Simulation summary

crystal, symmetry, method, heat of formation [eV atom⁻¹], measured
rhombohedral ClEuO, R-3m, r²SCAN, -2.9, ClEuO (P4/nmm): formation enthalpy -903.4 kJ/mol (solution calorimetry in 1.000 N HCl)
LiBiF4, I41/a, GGA-PBE, -2.6, -
K2MgSiS4, P21, r2SCAN+rVV10, -1.4, -
tetragonal CeCrF6, I4/m, r²SCAN, -3.7, -